linear response in r2SCAN gives YMg4Pd (Pmma) an electron-phonon coupling λ of 0.29. HSE gives K2Cu2ThS4 (C2/m) a highest vibration at Γ, without the longitudinal shift, in HSE06 of 309 cm⁻¹, a scattering efficiency of the strongest Raman line between 150 and 450 cm⁻¹ in HSE06 of 213.6 10⁻⁹ per cm and steradian, a scattering efficiency of all the Raman lines between 150 and 450 cm⁻¹, longitudinal ones aside, in HSE06 of 425.1 10⁻⁹ per cm and steradian, a share of the strongest Raman line between 150 and 450 cm⁻¹ in the spectrum's area, in HSE06 of 30 % and a strongest Raman line between 150 and 450 cm⁻¹ in HSE06 of 309 cm⁻¹. Experimentally, SrSeO4 (P21/c) has a formation enthalpy of -1143 kJ/mol (298 K). HSE06+D3 predicts that SrSeO4 (P21/c) has an energy of formation of -1.83 eV/atom. HSE06 with spin-orbit coupling predicts that SrO$_{2}$ (Immm, #71) has an inversion energy by HSE06 (negative if inverted) of 4.55 eV, a band gap by HSE06 with spin-orbit coupling of 4.19 eV and a topological band gap by HSE06 of 0.00 eV. strained cells' levels (r2SCAN, without spin-orbit coupling) predicts that Ag$_{2}$MgGeTe$_{4}$ (I-4, #82) (temperature: 600, bands: hse06, carriers: electrons, doping: 19) has an electrons' deformation potential of 3.0 eV. r2SCAN+rVV10 gives PbY2Si2Se8 (Cc) a volume of 25.6 Å³/atom. r2SCAN+rVV10 gives a La$_{3}$In$_{4}$Ge(211) slab (I4/mcm, #140) a surface energy of 1.05 J/m2. In the lab, SrMoO4 (I41/a) shows a thermal conductivity of 4.04 W/(m K) (in the basal plane, 295 K, quoted from Flournoy and Brixner 1965). Boltzmann equation in r2SCAN gives scheelite-type SrMoO4 (I41/a) a share of the lattice thermal conductivity that is tunnelling between modes at 300 K by the Boltzmann equation in r2SCAN of 7.45 %, a ratio of the lattice thermal conductivity in r2SCAN at 300 K in the best direction to that in the worst of 1.17, a lattice thermal conductivity in r2SCAN at 300 K in the worst direction of 3.32 W/(m K), a mean width of the phonons, as a share of their frequency, in r2SCAN at 300 K of 2.1 % and a mean lattice thermal conductivity at 300 K by the Boltzmann equation in r2SCAN of 3.70 W/(m K). r²SCAN predicts that Ba3NiO4 (Pbam) has an energy of formation of -2.23 eV/atom. r²SCAN predicts that Sc$_{3}$AgO (I4/mcm, #140) has a free path beyond which half of the heat is carried at 300 K by the Boltzmann equation in r2SCAN of 12.4 nm and a share of the heat-carrying phonons' scattering that is by four-phonon collisions at 300 K by the Boltzmann equation in r2SCAN of 4.0 %. r²SCAN gives NbPtSi (Pnma) a bulk modulus of 231 GPa. r²SCAN gives ZrNi4Zn (F-43m) a ratio of the second-greatest to the greatest of the three principal plasma energies of 1, a share of sunlight that a flat surface absorbs of 37 %, a transmittance of daylight through a film 10 nm thick of 29 %, a plasmonic quality −ε1/ε2 at 633 nm of 0.43, a reflectance at 633 nm of 63 % and a contrast of the reflectance between polarisations at 633 nm of 0 points.